First-principles data

Q: What does r2SCAN give for hexagonal CrNbSi in P-62m?
A: The net magnetic moment μ is 0.73 μB per atom.

Q: What does HSE06 give for spiroffite-type Co2O8Te3?
A: The modulus of elasticity (HSE06) is 65 GPa, the modulus of rigidity from HSE06 is 25 GPa, the B (HSE06) is 48 GPa and the specific modulus is 12.0 GPa cm³/g.
When Co2O8Te3 (C2/c) is measured, the bulk modulus is 40 GPa (powder, synchrotron X-ray diffraction in neon).